At the optB88-vdW level, 1T-NbSe2 in P-3m1 (-3% biaxial strain in the (0001) plane) shows a lowest Γ-point phonon frequency excluding acoustic modes (imaginary reported as negative) of 146.1 1/cm.
According to DFT-PBEsol, niobium pentoxide in Pmmn (uniaxially strained by -1% along [001]) has a lowest Γ-point phonon frequency excluding acoustic modes (imaginary reported as negative) of 35.64 1/cm.
According to PET-OMAD-S (machine-learned potential), KAg₂PS₄ in I4̄2m (cell parameters taken from KAg₂SbS₄) has a lowest Γ-point phonon frequency excluding acoustic modes (imaginary reported as negative) of 20.78 1/cm.
At the PBE+D3(BJ) level, TiF₂Br₂ in Cmmm shows a lowest Γ-point phonon frequency excluding acoustic modes (imaginary reported as negative) of 47.09 1/cm.
At the PBE+D3 level, beta-indium(III) selenide in R3̄m shows a lowest Γ-point phonon frequency excluding acoustic modes (imaginary reported as negative) of -66.43 1/cm.
In experiments on unstrained BAs (F-43m), the refractive index is 3.02 (single crystal, at 778 nm, Brewster angle). At the DFT-PBEsol level, zincblende boron arsenide (shear strain of +2.25% between the [001] and [110] directions) shows a lowest Γ-point phonon frequency excluding acoustic modes (imaginary reported as negative) of 681.2 1/cm, a mean high-frequency relative permittivity of 9.891 and an isotropically averaged refractive index n(λ → ∞) of 3.145.
According to SevenNet-0 (machine-learned potential), Nd₂CuS₄ in I4/mmm has a lowest Γ-point phonon frequency excluding acoustic modes (imaginary reported as negative) of -89.63 1/cm.
At the PW91 level, a sheet of YI3 shows a lowest Γ-point phonon frequency excluding acoustic modes (imaginary reported as negative) of 29.82 1/cm.
At the GFN1-xTB (tight binding) level, AlB7As8 in Imm2 (remark: doubtful: it relaxed to a cell whose proportions differ from the given one's by over 8%) shows a lowest Γ-point phonon frequency excluding acoustic modes (imaginary reported as negative) of -262.9 1/cm.
According to r2SCAN+rVV10, Mo₄SSe₄Te₃ in P3m1 has a lowest Γ-point phonon frequency excluding acoustic modes (imaginary reported as negative) of 16.27 1/cm.
At the DFT-PBEsol level, InGaPAs in P3m1 (-2.4% biaxial (0001) strain at constant perpendicular cell length) shows a lowest Γ-point phonon frequency excluding acoustic modes (imaginary reported as negative) of 40.68 1/cm.
At the MACE-MPA-0 (machine-learned potential) level, Ca₂TiRuO₆ in Pmm2 shows a lowest Γ-point phonon frequency excluding acoustic modes (imaginary reported as negative) of 38.95 1/cm.
At the PET-MAD-S 1.6 (machine-learned potential) level, monoclinic NiTi shows a lowest Γ-point phonon frequency excluding acoustic modes (imaginary reported as negative) of 149.4 1/cm.
According to MACE-MPA-0 (machine-learned potential), alpha-alane (aluminum hydride) ((0001)-plane biaxial strain: -1.6%) has a lowest Γ-point phonon frequency excluding acoustic modes (imaginary reported as negative) of 333.0 1/cm.
At the SevenNet-l3i5 (machine-learned potential) level, CuBiO₃ in R3̄c shows a lowest Γ-point phonon frequency excluding acoustic modes (imaginary reported as negative) of -187.1 1/cm.
According to MACE-MPA-0 (machine-learned potential), CaPbSe2 in R-3m has a lowest Γ-point phonon frequency excluding acoustic modes (imaginary reported as negative) of 51.16 1/cm.
According to PET-OMat-S (machine-learned potential), ZrW₂N₃ in Immm has a lowest Γ-point phonon frequency excluding acoustic modes (imaginary reported as negative) of -151.5 1/cm.
According to DFT-PBE, CdHgSSe in P3m1 has a lowest Γ-point phonon frequency excluding acoustic modes (imaginary reported as negative) of 22.16 1/cm.
At the DFT-PBEsol level, α-LiAlO2 in R-3m (+2.4% biaxial strain in the (0001) plane) shows a lowest Γ-point phonon frequency excluding acoustic modes (imaginary reported as negative) of 232.7 1/cm and a mean high-frequency relative permittivity of 3.157.
At the PET-OMat-S (machine-learned potential) level, SnSi₅ in P3m1 shows a lowest Γ-point phonon frequency excluding acoustic modes (imaginary reported as negative) of 65.57 1/cm.
At the PET-MAD-S 1.6 (machine-learned potential) level, MgZn in P6̄m2 ((0001)-plane biaxial strain: +1.5%) shows a lowest Γ-point phonon frequency excluding acoustic modes (imaginary reported as negative) of 140.6 1/cm.
At the MEAM (force field) level, MnCo2 in P-3m1 (at 5 GPa) shows a lowest Γ-point phonon frequency excluding acoustic modes (imaginary reported as negative) of 111.7 1/cm.
At the PBE+D3(BJ) level, Ga₂TeSe in R3m (uniaxially strained by +1.5% along [11̄00]) shows a lowest Γ-point phonon frequency excluding acoustic modes (imaginary reported as negative) of 49.02 1/cm.
At the PET-OMAD-S (machine-learned potential) level, Pb4CCl4 in I4/mmm shows a lowest Γ-point phonon frequency excluding acoustic modes (imaginary reported as negative) of -118.7 1/cm.
According to SevenNet-0 (machine-learned potential), Zr₃InN₄ in Pm3̄m has a lowest Γ-point phonon frequency excluding acoustic modes (imaginary reported as negative) of 78.87 1/cm.
At the DFT (LDA) level, GeBi2Te4 in R-3m shows a lowest Γ-point phonon frequency excluding acoustic modes (imaginary reported as negative) of 33.62 1/cm.
According to PET-OMAD-S (machine-learned potential), α-Ga2O3 in R-3c has a lowest Γ-point phonon frequency excluding acoustic modes (imaginary reported as negative) of 145.6 1/cm.
At the DFT (LDA) level, CaF2-type nickel disilicide ((001)-plane biaxial strain: +2.4%) shows a lowest Γ-point phonon frequency excluding acoustic modes (imaginary reported as negative) of 297.8 1/cm.
At the PET-OMAD-S (machine-learned potential) level, NbTaSi₄ in F222 shows a lowest Γ-point phonon frequency excluding acoustic modes (imaginary reported as negative) of 157.8 1/cm.
At the DFT-PBE level, CTi2O6 in C222 shows a lowest Γ-point phonon frequency excluding acoustic modes (imaginary reported as negative) of -71.22 1/cm and a mean high-frequency relative permittivity of 3.764.
At the DFT-PBEsol level, zirconium nitride in P6₃/mmc ((112̄0)-plane biaxial strain: -0.5%) shows a lowest Γ-point phonon frequency excluding acoustic modes (imaginary reported as negative) of 184.4 1/cm.
At the PET-MAD-S 1.6 (machine-learned potential) level, Al₂TeS in Fmmm shows a lowest Γ-point phonon frequency excluding acoustic modes (imaginary reported as negative) of -110.2 1/cm.